{"formula": "S3 Sn1 Sr1", "sg": "Pnma", "xc": "r2SCAN+rVV10", "calculated band gap [eV]": 1.08}
{"formula": "wurtzite indium(III) nitride", "sg": "P6_3mc", "observed": "band gap 0.7 eV (photoluminescence)", "xc": "DFT-HSE06", "calculated band gap [eV]": 0.71}
{"formula": "GeBr2", "sg": "P-3m1", "xc": "r2SCAN+rVV10", "calculated band gap [eV]": 2.41}
{"formula": "Cs2ZnSiTe4", "sg": "P2/c", "xc": "DFT-HSE06", "calculated band gap [eV]": 2.10}